First-principles data

1. Ge5C3 in I-42m: PBEsol on HSE06 bands with spin–orbit coupling (remark: doubtful) isotropically averaged electron mobility μe at 300 K 3073 cm2/V·s, ab-plane electron mobility μe at T = 300 K 3271 cm2/V·s
2. InGa₂AlSb₄ in Cm, #8: DFT-PBEsol arithmetic mean of the Voigt and Reuss shear moduli 27.45 GPa, Hill-averaged Young's modulus 69.53 GPa, Poisson's ratio νH in the Hill approximation 0.267, calculated Vickers hardness (empirical relation) 4.145 GPa, polycrystalline P-wave velocity 4.036 km s⁻¹
3. Zr₄PtGe in I422, #97: OFR2 calculated band gap 0.00 eV
4. Ca₃MgF₈ in Immm, #71: DFT-r2SCAN atomic volume 14.5 A^3/atom
5. Cs₂Ga₂BrCl₅ in P1, #1: DFT-PBEsol average distance between each Br atom and its closest neighbour 2.397 angstrom
6. SnGeS₄ in I-4, #82, under biaxial strain of +4.5% in the (100) plane: DFT-PBEsol lowest zone-centre optic mode frequency (negative when imaginary) 63.54 cm-1
7. FrCsAg₂Te₂ in P-3m1, #164: DFT-PBEsol (remark: without LO-TO splitting) highest Γ-point phonon frequency 138 cm-1
8. PbH₄O₂BrCl in Cm, #8: AM05 calculated Eg (direct) 3.945 eV
9. hexagonal CdS: MACE-MPA-0 (machine-learned potential) atomic volume 26.3 A^3/atom; vs observed: volume 25.12 Å³/atom (diffraction)
10. Zr₂RhP in Amm2, #38: DFT-HSE06 lowest zone-centre optic mode frequency (negative when imaginary) 136.8 cm-1
11. SnSi3 in Pmmn, -0.75% biaxial strain in the (010) plane: DFT-PBEsol atomic volume 23.0 A^3/atom
12. Lu₅InWO₁₂ in P1, #1: DFT-PBEsol incompressibility 155 GPa
13. VFeSb in F-43m, #216, uniaxial ε_[001] = +1.5%, ε⊥ = 0: PBEsol0 calculated band gap 2.02 eV
14. H4SnN2F2 in C2/m: DFT-PBEsol calculated band gap 3.26 eV
15. SrTaNO2 in P4mm: SevenNet-0+D3(BJ) (machine-learned potential) arithmetic mean of the Voigt and Reuss shear moduli 94.68 GPa, Hill-averaged Young's modulus 238.7 GPa, c11 361.3 GPa, c12 97.74 GPa, c13 95.97 GPa, c33 228.5 GPa
16. ScGaAl2N4 in P3m1, at 1.5 GPa: DFT-r2SCAN a 3.208 angstrom, cell parameter along the c axis 10.37 angstrom, mass per unit volume 4.035 g cm⁻³, average nearest-neighbour interatomic distance 1.926 angstrom, minimum distance from N to its nearest neighbors 1.890 angstrom, longest N–neighbour distance in the first coordination sphere 2.153 angstrom
17. BeO in P4₂/mnm, #136, under biaxial strain of +2.4% in the (100) plane: DFT-HSE06 calculated band gap 8.71 eV; vs observed: unstrained BeO (P63mc): band gap 10.6 eV
18. Ta₂WSiC₄ in P3m1, #156, under biaxial strain of -1.6% in the (0001) plane: HSEsol electronic DOS in a window of about ±0.2 eV centered on the Fermi energy 0.343 states/eV per atom, E_strained − E_unstrained 7.243 meV atom⁻¹, avg. in-plane stress (+ = tension) -6.135 GPa
19. Zn₂SiO₄ in I-42m, #121: DFT-PBEsol n_avg (long-wavelength limit, mean over directions) 1.813, birefringence (ne − no) -0.009; vs observed: Zn2SiO4 (R-3): refractive index 1.72; Zn2SiO4 (rhombohedral, R-3): size of the birefringence 0.02
20. Ta₂NbWRu₂ in Cmmm, #65, under uniaxial strain of +1.5% in the [001] direction: PET-OMAD-S (machine-learned potential) atomic volume 15.9 A^3/atom
21. CoPtNi₂GeSi in P4mm, #99: HSEsol calculated band gap 0.00 eV
22. Rh₆SnSb in Fm-3m, #225: DFT-PBEsol electronic DOS in a window of about ±0.2 eV centered on the Fermi energy 0.937 states/eV per atom, arithmetic mean of the Voigt and Reuss shear moduli 96.70 GPa, Hill-averaged Young's modulus 254.9 GPa, c11 315.1 GPa, c12 192.9 GPa, c44 131.5 GPa
23. Cu₆ZnAl in P-6m2, #187: DFT-r2SCAN electronic DOS in a window of about ±0.2 eV centered on the Fermi energy 0.306 states/eV per atom
24. Mg₂VI₆ in P-31m, #162: PET-OMat-S+D3(BJ) (machine-learned potential) arithmetic mean of the Voigt and Reuss shear moduli 10.15 GPa, Hill-averaged Young's modulus 25.53 GPa, c11 50.21 GPa, c12 11.99 GPa, c13 6.45 GPa, c33 21.73 GPa
25. HfIrAgSn in I-4m2: DFT-r2SCAN (remark: doubtful: the gap is so narrow that the bands may be inverted) effective mass of electrons 1.88 mₑ
26. MgZnZr₂Bi₂ in Imma, #74: DFT-PBEsol electronic DOS in a window of about ±0.4 eV centered on the Fermi energy 0.448 states/eV per atom, arithmetic mean of the Voigt and Reuss shear moduli 32.79 GPa, Hill-averaged Young's modulus 84.52 GPa, highest phonon frequency at q = 0 for the cell used in the calculation 260.4 cm-1, formation energy referenced to the P4/nmm phases of MgZrBi and ZnZrBi 13.14 meV atom⁻¹, Poisson's ratio νH in the Hill approximation 0.289
27. RaAgSF in P4/nmm, #129: PET-MAD-S 1.6 (machine-learned potential) lowest zone-centre optic mode frequency (negative when imaginary) 39.97 cm-1
28. TaMo7 in P4/mmm: DFT-HSE06 E_f -0.07 eV per atom
29. TiPtAg in P4/nmm: DFT-r2SCAN lowest zone-centre optic mode frequency (negative when imaginary) 73.44 cm-1
30. Ca₂N₂S in C2/c, #15, under uniaxial strain of +1.6% in the [010] direction: TASK electronic DOS in a window of about ±0.2 eV centered on the Fermi energy 0.486 states/eV per atom
31. Ga₅P₄As in I-4m2, #119: DFT-r2SCAN aggregate shear-wave velocity VS 3.594 km s⁻¹, θD^el 431.4 K
32. InHBrI in R3m, #160, in the YHBrI lattice: TASK calculated Eg (direct) 1.288 eV